Simulation summary

| crystal | symmetry | case | method | result | observed |
|---|---|---|---|---|---|
| P3Sn | No. 166 | at 2 GPa | PET-MAD-S 1.6 (machine-learned potential) | volume 20.1 Å^3/atom | P3Sn (R-3m) at ambient pressure: volume 20.65 Å³/atom (diffraction) |
| PtSi4Ti | No. 38 | - | GGA-PBEsol | formation enthalpy -0.31 eV/atom | - |
| bcc Fe | No. 229 | - | GGA-PBE | DOS near EF (about ±0.2 eV) 0.968 states/eV per atom; average electron speed at the Fermi level 3.986 10⁵ m/s; spin polarization around the Fermi energy 46.50 %; Hill shear modulus 82.81 GPa; VRH-averaged elastic modulus E 217.8 GPa; second-order elastic constant C11 283.5 GPa | shear modulus 82 GPa (α, 293 K), Young's modulus 205 GPa (polycrystal, mean of compiled measurements), C11 228 GPa (single crystal, 298 K, adiabatic) |
| NbO8TaV2 | No. 12 | -1.5% uniaxial strain parallel to [100] | GGA-PBE | total magnetic moment per atom 0.33 μB per atom | - |